First-principles data

We ran DFT-r2SCAN on Te substituting for P in TiAgZn3P4 [P-43m] (1 in 16) and found that its lattice parameter along the a axis is 5.655 Å, its average nearest-neighbor distance at the 5-coordinate dopant site is 2.778 Å and its ΔV/V (per-atom volumes) is 1.628 %.
When N2 Si1 Zn1(11-20) surface [R-3m] (7.1 Å thick) is calculated with DFT-PBE, the mean distance to the closest neighbouring atom is 1.910 Å, the geometric slab thickness excluding atomic radii is 5.881 Å and the minimum distance between any two atoms is 1.815 Å.
We ran DFT-r2SCAN on Al2In2P2AsSb [Pm] and found that its volumetric mass density is 4.373 g/cm3, its mean distance to the closest neighbouring atom is 2.484 Å, its lattice parameter along the a axis is 7.229 Å, its length of lattice vector b is 4.179 Å, its unit cell dimension c is 7.241 Å and its cell angle beta (conventional cell) is 109.7 °.
We ran DFT-PBE on ordered CsBr$_{0.5}$I$_{0.5}$(110) surface [P4/mmm] (6.2 Å thick) (remark: doubtful: it includes the strain energy of another functional's geometry) and found that its surface energy γ is 0.1 J m⁻².
When a 2D form of In2 Te5 [Cmc2$_{1}$] (1L) is calculated with PBE0@PBE, the calculated min. direct gap is 2.604 eV.
When Al4 Li5(10-10) surface [P-3m1] (3.8 Å thick) is calculated with DFT-PBEsol, the mean distance to the closest neighbouring atom is 2.667 Å, the geometric slab thickness excluding atomic radii is 3.838 Å and the minimum distance between any two atoms is 2.634 Å.
We ran DFT-PBEsol on As1 P1 Pd2 Sr1 [P4mm] and found that its electronic DOS in a window of about ±0.4 eV centered on the Fermi energy is 0.413 states/eV per atom.
When substitutional Sr on the Rb site (Sr$_{Rb}$) in cubic perovskite RbMgF$_{3}$ [Pm-3m] (Sr doping level: 12.5%) is calculated with PBEsol+D3 (remark: doubtful), the net spin magnetisation per cell is 0.297 μ_B and the largest atomic spin magnetic moment is 0.016 μ_B.
We ran optB88-vdW on ordered W$_{0.5}$Mo$_{0.5}$Te$_{2}$ [Pmma] (remark: doubtful) and found that its effective mass of electrons is 0.49 m₀.
In experiments on B (phase not stated), the work function is 4.6 eV (mean of literature values, surface cleanliness less certain). When α-B(0001) surface [R-3m] (12.5 Å thick) is calculated with DFT-PBE, the electron work function is 4.8 eV.
We ran DFT-PBEsol on Cu(111) surface [Fm-3m] (4.1 Å thick) and found that its mean distance to the closest neighbouring atom is 2.507 Å, its geometric slab thickness excluding atomic radii is 2.040 Å and its minimum distance between any two atoms is 2.507 Å.
As measured, Cu2SnS3 (Cc) has an ionisation energy of 5.18 eV (powder, photoemission yield spectroscopy). When monoclinic Cu$_{2}$SnS$_{3}$(010) surface (17.4 Å thick) is calculated with DFT-PBE, the VBM depth below vacuum is 4.9 eV.
When Cu5 Mn1(001) surface [P2/m] (12.7 Å thick) is calculated with DFT-PBE, the electronic DOS in a window of about ±0.2 eV centered on the Fermi energy is 0.450 states/eV per atom, the spin polarization P close to the Fermi level is -26.15 % and the largest atomic spin magnetic moment is 3.322 μ_B.
We ran PET-OMAD-S (machine-learned potential) on a neutral missing Sc atom (V$_{Sc}$) in C3 Hf2 Sc1 [P-3m1] (24 atoms per supercell, pure elements as reference) and found that its formation energy is 8.5 eV.
We ran DFT-PBE on Se substituting for Te (site 1 of 4) in Cd3HgTe4 [R3m] (1 in 16) and found that its lattice parameter along the a axis is 4.679 Å, its unit cell dimension c is 45.76 Å, its average nearest-neighbor distance at the 4-coordinate dopant site is 2.737 Å and its ΔV/V (per-atom volumes) is -1.165 %.
We ran DFT (LDA) on the (010) surface of alpha-ScHO2 [Pnma] (8.1 Å film) (remark: doubtful: it includes the strain energy of another functional's geometry) and found that its surface energy γ is 1.6 J m⁻².
We ran PET-MAD-S 1.6 (machine-learned potential) on ordered RuGe$_{0.5}$Si$_{0.5}$ [P2$_{1}$] and found that its formation energy from the elements is -0.4 eV/atom.
We ran DFT (LDA) on a neutral Al-on-P antisite (3-fold site) in Al5BN4P2 [P3m1] (36-atom cell, from the pure elements) and found that its formation energy is 2.5 eV.
We ran PBE+D3(BJ) on a sheet of W2SSe3 [C2/m] (1 layer) (remark: doubtful) and found that its VBM depth below vacuum is 5.0 eV.
When a (100) film of Pd3In (about 8 Å thick ({110} on the underlying tetragonal axes), with Ta for the outermost In) is calculated with DFT-PBE, the electron work function is 4.4 eV.
We ran vdW-DF2 on a 2D form of rhombohedral CrBr$_{3}$ (layer count 2) and found that its magnetic moment is 0.8 μB per atom.
We ran DFT-r2SCAN on Mg1 N2 Si1(11-20) surface [R-3m] (8.5 Å thick) and found that its mean distance to the closest neighbouring atom is 1.839 Å, its geometric slab thickness excluding atomic radii is 8.158 Å and its minimum distance between any two atoms is 1.721 Å.
We ran DFT-PBEsol on substitutional Bi on the Ge site (Bi$_{Ge}$) in Ge3 N4 [I-43d] (Bi doping level: 16.7%) (remark: doubtful) and found that its net spin magnetisation per cell is 0.342 μ_B and its largest atomic spin magnetic moment is 0.050 μ_B.
When SiC (6H, P63mc) is measured, the band gap is 3.0 eV (UV-Vis-NIR transmission). We ran r²SCANh on SiC [P3m1] and found that its calculated maximum bandgap in the neighbourhood of the Fermi energy is 1.435 eV and its calculated E$_{gap}$ (HOMO-LUMO) is 1.435 eV.
When the (11-20) surface of TiTaAlC [P-3m1] (4.6 Å film) is calculated with SevenNet-l3i5 (machine-learned potential), the surface energy γ is 2.3 J m⁻².
When a 2D form of Br2 Cr2 I1 Sb1 [Pmm2] (layer count 2) is calculated with DFT-r2SCAN, the spin polarization P close to the Fermi level is 85.33 % and the largest atomic spin magnetic moment is 3.693 μ_B.
When the (010) surface of GeSiN2O [Cc] (5.7 Å film) is calculated with HSE06@PBE, the conduction band minimum below the vacuum level is 4.0 eV.
We ran DFT-PBEsol on Ag3 Pt1 [Pm-3m] and found that its bulk modulus B is 153 GPa.
We ran PBE+D3(BJ) on a sheet of hexagonal GaTe [P63/mmc] (3 layers) and found that its cleavage energy E$_{cl}$ is 0.3 J m⁻².
When Pd1 S1 Se1 [P2$_{1}$3] is calculated with PET-OMAD-S (machine-learned potential), the formation energy from the elements is -0.3 eV/atom.
We ran PBE+D3(BJ) on substitutional In on the Cd site (In$_{Cd}$) in Cd1 I4 Pb1 [P3m1] (substitution level 1/4) and found that its lattice parameter along the a axis is 4.393 Å, its unit cell dimension c is 13.96 Å, its average nearest-neighbor distance at the 6-coordinate dopant site is 3.140 Å and its ΔV/V (per-atom volumes) is 1.201 %.
When neutral interstitial Se (Se$_{i}$) in marcasite-type FeSe$_{2}$ [Pnnm] (24-atom supercell) is calculated with WC, the largest atomic spin magnetic moment is 0.720 μ_B.